Computed values

r2SCAN run on Sn2Mg2SSe3 (P3m1), on the lattice of Pb2Mg2SSe3 finished: electron band mass = 0.46 m_e
GFN1-xTB (tight binding) run on WMo3S6Se2 (Imm2, no. 44) (remark: doubtful: it relaxed to a cell whose proportions differ from the given one's by over 8%) finished: electron band mass = 0.82 m_e
PBEsol+SOC run on wolframite-type NiMoO4 finished: largest local magnetic moment (spin contribution) = 1.512 Bohr magnetons, highest atom-resolved orbital moment m_L in absolute value = 0.155 Bohr magnetons [expt.: NiMoO4 (C2/m): ordered moment 1.62 μB (for Ni, 1.5 K, neutron powder diffraction)]
LDA run on C10H11NTe (P-1) finished: direction-averaged hole mass m_h (harmonic mean) = 3.210 m_e
r2SCAN run on V2WRu3Si3 (Amm2, no. 38) finished: mass density = 9.102 g/cm³, nearest-neighbor distance averaged over all atoms = 2.439 Å, lattice parameter a = 3.663 Å, cell parameter along the b axis = 10.72 Å, c-axis lattice parameter = 6.254 Å, average distance from the V site to its 11 nearest neighbors = 2.746 Å
GAM run on Yb3InC (Pm-3m, no. 221), -1% [111] uniaxial strain finished: volume per atom = 26.3 Å3/atom
r2SCAN run on CdMoN2 (P63mc, no. 186) finished: volume per atom = 12.0 Å3/atom
WC run on Sc2IrZn (Fm-3m, no. 225) finished: electronic density of states near the Fermi level (within about 0.2 eV) = 0.546 states/eV per atom, mean Fermi velocity ⟨v_F⟩ = 5.240 10⁵ m/s
PBEsol+DMFT run on HfIrPd (Cmcm, no. 63) finished: largest long-lived d-shell local moment in the paramagnetic state = 0.008 Bohr magnetons, max. d-shell μ_inst = 0.772 Bohr magnetons, quasi-particle mass in units of the bare band mass = 1.013
HSE06 run on Sr2NiPdS4 (C2/m, no. 12), fixed Sr2NiPdSe4 cell finished: theoretical lowest direct bandgap = 1.958 eV
r2SCAN run on AgBi3O6 (P2/m, no. 10) finished: ΔE_f = -1.01 eV per atom
PBEsol run on YbCd2P2 (P-3m1) finished: minimum optical phonon frequency ω_min at the Γ point (imaginary modes negative) = 81.17 cm-1
GW (G0W0@PBEsol) run on hcp Nb (P63/mmc) finished: electronic density of states near the Fermi level (within about 0.2 eV) = 1.346 states/eV per atom, mean Fermi velocity ⟨v_F⟩ = 4.716 10⁵ m/s
SevenNet-l3i5 (machine-learned potential) run on CaPbSeO6 (P312) finished: VRH shear modulus G = 38.44 GPa, isotropic Young's modulus in the Voigt–Reuss–Hill (VRH) scheme = 100.8 GPa, c11 = 194.3 GPa, c12 = 110.2 GPa, c13 = 44.51 GPa, c33 = 96.67 GPa
LDA run on HfZrSnTe6 (P3m1) finished: electronic density of states near the Fermi level (within about 0.2 eV) = 0.302 states/eV per atom
PET-MAD-S 1.6 (machine-learned potential) run on Sr4Zn3Ga (Pmm2, no. 25) (remark: without LO-TO splitting) finished: highest phonon wavenumber at q = 0 (without LO–TO splitting) = 198 cm-1
HSE06 run on Ca2HfTiO6 (I4/m, no. 87), 6 GPa (remark: doubtful) finished: electron band mass = 0.91 m_e
rev-vdW-DF2 run on CaSnCl4 (C2/m, no. 12) finished: K_0 = 18 GPa
SevenNet-l3i5 (machine-learned potential) run on MgTaNi2 (P4/mmm, no. 123) finished: K_0 = 102 GPa
PET-OMat-S (machine-learned potential) run on ZrNbRu2Co2 (Imm2, no. 44) (remark: without LO-TO splitting) finished: highest phonon wavenumber at q = 0 (without LO–TO splitting) = 305 cm-1
HSE06 run on La2PdNiSn2 (P-6m2, no. 187) finished: minimum optical phonon frequency ω_min at the Γ point (imaginary modes negative) = 38.83 cm-1
rVV10 run on C10H6Te2 (P-1, no. 2), under biaxial strain of -2.4% in the (001) plane finished: energy difference ΔE with respect to the unstrained lattice = 1.283 meV per atom, mean biaxial stress (tension positive) = -0.862 GPa
r²SCAN+rVV10 run on C6H7NO3 (P21/m) (remark: doubtful) finished: direction-averaged hole mass m_h (harmonic mean) = 2.488 m_e
rev-vdW-DF2 run on WSn3S2Se6 (P2/m, no. 10) finished: average distance from the W site to its 6 nearest neighbors = 2.566 Å